We ran DFT-PBEsol on tetragonal lead zirconium oxide [P4mm, no. 99] and found that its formation energy per atom is -2.56 eV/atom.

As measured, Ni (Fm-3m) has a volume of 10.94 Å³/atom (diffraction). When hcp nickel [P6₃/mmc, no. 194] (ferromagnetically ordered) is calculated with DFT-PBEsol, the average volume per atom is 10.5 Å3/atom.

We ran DFT-r2SCAN on tetragonal EuSnO₂Cl₂ [P4mm, no. 99] and found that its net magnetization is 1.05 μB/atom.

We ran CHGNet 0.3.0+D3(BJ) (machine-learned potential) on rhombohedral Li₂TaSbO₆ [R3, no. 146] and found that its softest optical mode frequency at q = 0 (negative if unstable) is 95.01 1/cm.

When tetragonal Rb₂CsScF₆ [I4/m, no. 87] (-2.4% (110) biaxial strain) is calculated with DFT-PBEsol, the strain energy is 6.066 meV atom⁻¹ and the average in-plane stress (σ_xx + σ_yy)/2 (tensile > 0) is -1.824 GPa.

When monoclinic HfZrSi₃Ge [Cm, no. 8] (fixed HfTiSi₃Ge cell) is calculated with DFT-PBEsol, the density of electronic states g(E) within roughly 0.4 eV on either side of the Fermi level is 0.249 states/eV per atom.

We ran PET-OMat-S (machine-learned potential) on rhombohedral In₄AlP₅ [R3m, no. 160] (-3% (0001) biaxial strain) and found that its strain energy is 20.18 meV atom⁻¹ and its average in-plane stress (σ_xx + σ_yy)/2 (tensile > 0) is -4.439 GPa.

When hexagonal Mg₃CoAl₉Si₅ [P6̄2m, no. 189] is calculated with DFT-PBE, the max. atomic spin moment m_s is 0.000 μB.

We ran DFT-r2SCAN on orthorhombic CSi₃ [Cmcm, no. 63] and found that its average volume per atom is 14.9 Å3/atom.

We ran DFT-PBEsol on rhombohedral MoCu [R3̄m, no. 166] and found that its density of electronic states g(E) within roughly 0.2 eV on either side of the Fermi level is 0.735 states/eV per atom and its average Fermi velocity is 5.757 10⁵ m/s.

When monoclinic LaTi₂SbO₆ [Cm, no. 8] is calculated with DFT-PBEsol, the lattice parameter a is 5.703 Å, the b-axis length is 5.468 Å, the unit cell dimension c is 7.903 Å, the density ρ is 6.124 g cm⁻³, the avg. NN distance r_NN is 1.997 Å and the cell angle beta (conventional cell) is 95.49 degrees.

When Ti (P63/mmc) is measured, the shear modulus is 46 GPa (ultrasonic pulse-echo), the Young's modulus is 107 GPa (in tension) and the Poisson's ratio is 0.34 (>99% purity). We ran CHGNet 0.3.0 (machine-learned potential) on cubic titanium [Fm3̄m, no. 225] and found that its G_VRH is 6.06 GPa, its Young's modulus E in the Hill approximation is 17.76 GPa, its single-crystal elastic constant C11 is 87.90 GPa, its single-crystal elastic constant C12 is 81.38 GPa, its single-crystal elastic constant C44 is 9.17 GPa and its Hill-averaged Poisson ratio is 0.465.